Calculated properties

When B1 hafnium carbide is calculated with r2SCAN, for its lowest face, the surface energy γ is 1.86 J/m^2 and the work function Φ is 4.16 eV. Experimentally, HfC (Fm-3m) has a work function of 4.63 eV.

When MnSc2O4 (Fd-3m) is calculated with r2SCAN, for its lowest face, the surface energy γ is 1.23 J/m^2 and the surface IP is 4.78 eV.